Calculated properties

BaZnOTe (P2₁/m) / HSEsol / net magnetic moment μ: 0.00 μ_B/atom
GdTa₃Ge (Pmmn) / DFT (r2SCAN) / mass per unit volume: 12.78 g cm⁻³ / energy above the lowest-energy combination of other phases: 61 meV per atom / crystal binding energy relative to isolated atoms: 6.70 eV atom⁻¹ / total DOS at the Fermi energy: 0.76 per eV per atom
Ta₄VAs₃P₂ (P6₃/mmc) / DFT (r2SCAN) / mass per unit volume: 10.67 g cm⁻³ / energy above the lowest-energy combination of other phases: 15 meV per atom / crystal binding energy relative to isolated atoms: 5.97 eV atom⁻¹ / total DOS at the Fermi energy: 0.16 per eV per atom
Li₂CO₃ (dilithium carbonate) (C2/m) / r2SCAN+rVV10 / formation energy from the elements: -2.00 eV atom⁻¹ [expt.: Li2CO3 (C2/c): formation enthalpy -1215.9 kJ/mol (298 K)]
MgNi₁₁H₆ (P31m) / DFT (PBE) / net magnetic moment μ: 0.00 μ_B/atom
KAgAu₂Se₂ (P2/c) / hybrid DFT (HSE06) / net magnetic moment μ: 0.00 μ_B/atom
FeBr₃ (iron tribromide) (R-3) / DFT (PBE) / volume: 32.5 Å^3/atom
KVS₂ (Pna2₁) / DFT (r2SCAN) / formation energy from the elements: -1.26 eV atom⁻¹
MnF4 (I-42m) / r2SCAN+U / mass per unit volume: 3.38 g cm⁻³ / energy above the lowest-energy combination of other phases: 20 meV per atom
AgTaF₆ (silver hexafluorotantalate) (Fm-3m) / DFT (r2SCAN) / volume: 20.6 Å^3/atom [expt.: AgTaF6 (P42/mcm): volume 14.98 Å³/atom (diffraction)]
1T-niobium(IV) telluride (P-3m1) / r2SCAN+rVV10 / mass per unit volume: 7.08 g cm⁻³ / energy above the lowest-energy combination of other phases: 33 meV per atom / crystal binding energy relative to isolated atoms: 4.44 eV atom⁻¹ / total DOS at the Fermi energy: 0.64 per eV per atom [expt.: NbTe2 (C2/m): density 7.62 g/cm³]
KAg₃Cd(CN)₆ (P312) / DFT (r2SCAN) / volume: 19.9 Å^3/atom
KAuCl₃ (I4/mmm) / r2SCAN+rVV10 / volume: 27.5 Å^3/atom
NaMn₂F₆ (P-31c) / DFT (PBE) / net magnetic moment μ: 1.00 μ_B/atom
PbF₄ (lead(IV) fluoride) (I4/mmm) / hybrid DFT (HSE06) / theoretical minimum vertical gap between the valence and conduction bands: 4.68 eV / mass per unit volume: 5.92 g cm⁻³ / energy above the lowest-energy combination of other phases: -154 meV per atom [expt.: density 6.7 g/cm³]
CrMoAs₂O₆ (P-31c) / r2SCAN+rVV10 / net magnetic moment μ: 0.00 μ_B/atom
MnO(OH)₂ (manganous acid) (Ama2) / r2SCAN+U / formation energy from the elements: -1.34 eV atom⁻¹
Li2HfAs2 (P-3m1) / DFT (r2SCAN) / shear modulus: 49 GPa / Young modulus: 117 GPa
Nb₃Mo₄N₅ (P-6m2) / DFT (r2SCAN) / formation energy from the elements: -0.82 eV atom⁻¹
L-antimony(III) oxide fluoride / DFT (r2SCAN) / volume: 16.9 Å^3/atom [expt.: volume 16.62 Å³/atom (diffraction)]
LiGe₂ (F-43m) / DFT (r2SCAN) / volume: 19.7 Å^3/atom
Pt3CuB (R-3c) / DFT (r2SCAN) / net magnetic moment μ: 0.00 μ_B/atom
Tl₂HgF₄ (I4/mmm) / hybrid DFT (HSE06) / theoretical minimum vertical gap between the valence and conduction bands: 4.26 eV / mass per unit volume: 7.83 g cm⁻³ / energy above the lowest-energy combination of other phases: 44 meV per atom
YMn2O4 (P21/m) / DFT (r2SCAN) / mass per unit volume: 5.24 g cm⁻³ / energy above the lowest-energy combination of other phases: 46 meV per atom / crystal binding energy relative to isolated atoms: 5.80 eV atom⁻¹ / total DOS at the Fermi energy: 0.19 per eV per atom